MS2 predicts that La4Cu6MnS10 (No. 2) has a spin moment of Mn of 4.28 μB. In the lab, Ba6Al4(B6O13)(B6O14)(BO3)2 (P-1) shows a volume of 12.44 Å³/atom (290 K, diffraction). vdW-DF2 predicts that Ba6Al4(B6O13)(B6O14)(BO3)2 (P-1) has a volume of 13 Å³ per atom. r2SCAN predicts that BaAl4Se7 (No. 7) has a formation energy of -1.3 eV per atom. LDA predicts that GdFeO3 (No. 62) has a spin moment of Gd of 6.73 μB and a spin moment of Fe of 0.81 μB. r²SCAN, corrected for spin-orbit coupling predicts that L12 CrPt3 (No. 221) has a formation energy of -0.3 eV per atom. Measurements on FeOCl (Pmmn) find a bulk modulus of 45 GPa (FeOCl type, 6 K, XRD equation of state). r²SCAN+D3, Reuss's bound, as under hydrostatic pressure gives FeOCl (No. 59) a bulk modulus of 27 GPa. Experimentally, Sr3Cr2O8 (R-3m) has a volume of 13.89 Å³/atom (diffraction). PBEsol predicts that Sr3Cr2O8 (No. 166) has a volume of 14 Å³ per atom. B3LYP predicts that AlB2-type UB2 has a spin moment of U of 1.18 μB. Experimentally, MnAl2O4 (Fd-3m) has a shear modulus of 88.7 GPa (single crystal, Brillouin scattering), a C11 of 271.3 GPa (single crystal, Brillouin scattering) and a C12 of 164.8 GPa (single crystal, Brillouin scattering). revPBE+D3 predicts that MnAl2O4 spinel (remark: D3 may have made this false) has an isotropic shear modulus of 73.1 GPa, an isotropic Young's modulus of 194 GPa, an isotropic Poisson's ratio of 0.326, an elastic constant C11 of 257 GPa, an elastic constant C12 of 151 GPa and an elastic constant C13 of 151 GPa. r²SCAN0 gives pyrite-type OsTe2 a computed least direct gap of 1.47 eV. In experiments on EuO (Fm-3m), the formation enthalpy is -607.1 kJ/mol (powder, 298 K, solution microcalorimetry in HCl). r²SCAN0 gives rock-salt EuO a formation energy of -2.9 eV per atom. r²SCAN0 gives tetragonal BaC2 a computed band gap of 3.8 eV. Measurements on ZrRh3 (Pm-3m) find a Debye temperature of 436 K (calorimetric). revPBE+D3 predicts that L12 ZrRh3 has a longitudinal speed of sound of 6.07 km/s, a transverse speed of sound of 3.43 km/s and a Debye temperature of 459 K. When UO3 (Pm-3m) is measured, the volume is 17.82 Å³/atom (diffraction). SCAN predicts that β-UO3 (P21) (remark: it relaxed far from the starting structure) has a volume of 15 Å³ per atom. PBE0 predicts that Ba6BiB3S12 (No. 14) has a computed least direct gap of 4.21 eV. Measurements on TiNi3 (P63/mmc) find a formation enthalpy of -0.3635 eV/atom. PBE gives eta-TiNi3 (No. 194) a formation energy of -0.5 eV per atom.